DFT results

Q: What does DFT (r2SCAN) give for CaMg2 (space group Fd-3m)?
A: The elastic shear modulus is 22.8 GPa, the Young's modulus E is 55.2 GPa, the lateral contraction ratio ν is 0.21, the mass per unit volume is 1.73 g/cm^3, the modulus of hydrostatic compression is 31.6 GPa and the universal elastic anisotropy (AU) is 0.40.
Measurements on CaMg2 (P63/mmc) find a Poisson's ratio of 0.22 (single crystal, from measured single-crystal elastic constants) and a bulk modulus of 31.5 GPa (single crystal, Hill average of measured single-crystal elastic constants). Measurements on CaMg2 (P63/mmc) find a shear modulus of 21.3 GPa (Voigt average from measured stiffnesses).